tetragonal lead(II) titanate (biaxially strained by +1.2% in the (100) plane) was studied in DFT (PBEsol), where its E(ε) − E(0) equals 1.424 meV/atom and its mean in-plane normal stress in the tension-positive convention equals 1.758 GPa. L10 NiFe was studied in DFT (PBE), where its density of states N(E) averaged over approximately E$_{F}$ ± 0.2 eV equals 0.632 states/eV per atom, its mean Fermi velocity ⟨v$_{F}$⟩ equals 4.527 10⁵ m/s, its spin polarisation near the Fermi level equals -46.93 % and its largest atomic spin magnetic moment equals 2.652 Bohr magnetons. In experiments on NiFe (alloy, Fm-3m), the ordered moment is 2.6 μB (for Fe, neutron diffuse scattering). Within MACE-MPA-0 (machine-learned potential), A15 trivanadium silicide (biaxially strained by +2% in the (001) plane) is found to have a volume of 13 Å3/atom. In the lab, unstrained V3Si (Pm-3n) shows a volume of 13.03 Å³/atom (diffraction). Within DFT (PBE), Pb2ZrSnO6 in P4/mmm is found to have an electron band mass of 0.28 m_0. Within DFT (r2SCAN), Pb$_{3}$ZrSn$_{2}$O$_{9}$ in Pmm2 (biaxially strained by -0.5% in the (001) plane) is found to have a volume of 14 Å3/atom. MgSc2HfO6 in Imm2 was studied in DFT (PBE), where its electron band mass equals 0.93 m_0. Sc$_{3}$BSn in Pm-3m (under uniaxial strain of -2% in the [111] direction) was studied in hybrid DFT (HSE06), where its computed band-gap energy equals 0.0 eV. A 2D slab of NbTe$_{2}$ (niobium(IV) telluride) was studied in DFT (PBEsol), where its density of states N(E) averaged over approximately E$_{F}$ ± 0.2 eV equals 1.127 states/eV per atom. CdCuS$_{2}$ in P3m1 was studied in DFT (PBEsol), where its volume equals 20 Å3/atom. Within HSE06@PBE, AlAsO$_{4}$ (aluminum orthoarsenate) in I-4 (biaxially strained by -1.6% in the (001) plane) is found to have a computed band-gap energy of 6.4 eV. cubic perovskite barium lead oxide was studied in DFT (PBEsol), where its volume equals 17 Å3/atom. Experiment gives BaPbO3 (C2/m) a volume of 15.47 Å³/atom (diffraction). Within DFT (PBEsol), Mg$_{3}$SnSe$_{2}$Te$_{2}$ in Pmmm is found to have a density of states N(E) averaged over approximately E$_{F}$ ± 0.2 eV of 0.069 states/eV per atom. Within SCAN, MnFePt$_{2}$ in P4/mmm (remark: not the ground state) is found to have a net spin moment of 2.0 μB per atom. Within DFT (PBEsol), Ag$_{7}$Cd in Cmmm is found to have a volume of 17 Å3/atom. TaNb2C3 in P-3m1 (+1.6% biaxial strain in the (0001) plane, other dimensions held) was studied in DFT (PBE), where its mean nearest-neighbour (NN) spacing equals 2.255 Å, its shortest Nb–neighbor distance in the first coordination shell equals 2.257 Å and its first-shell Nb bond distance (max.) equals 2.276 Å. Within DFT (r2SCAN), HgZnSe2 in P3m1 is found to have a computed band-gap energy of 0.3 eV.